MgNb2O4 (Pnnm); HSE06 hybrid DFT (remark: without LO-TO splitting); maximum zone-center phonon frequency (no LO-TO splitting): 743 cm⁻¹
Ba5In4Sb6 (Pmmn); r²SCAN+rVV10 (remark: without LO-TO splitting); maximum zone-center phonon frequency (no LO-TO splitting): 184 cm⁻¹
ZnGeAsP (Cc); r²SCANh (remark: without LO-TO splitting); maximum zone-center phonon frequency (no LO-TO splitting): 384 cm⁻¹
SrMgBeAl2N4 (P2/m); HSE06 hybrid DFT (remark: without LO-TO splitting); maximum zone-center phonon frequency (no LO-TO splitting): 877 cm⁻¹
vaterite LuBO3 (C2/c); PBE0 (remark: without LO-TO splitting); maximum zone-center phonon frequency (no LO-TO splitting): 1240 cm⁻¹
Zn2TiO4 (Imma); r²SCANh (remark: without LO-TO splitting); maximum zone-center phonon frequency (no LO-TO splitting): 704 cm⁻¹ [lab value: Zn2TiO4 (alloy, Fd-3m): highest zone-centre phonon = 721 cm⁻¹ (295 K, polarized Raman)]
ScNb3O6 (P6_322); r2SCAN meta-GGA (remark: without LO-TO splitting); maximum zone-center phonon frequency (no LO-TO splitting): 708 cm⁻¹
La2Y5Ac4ScO18 (P2_1/c); r2SCAN meta-GGA (remark: without LO-TO splitting); maximum zone-center phonon frequency (no LO-TO splitting): 622 cm⁻¹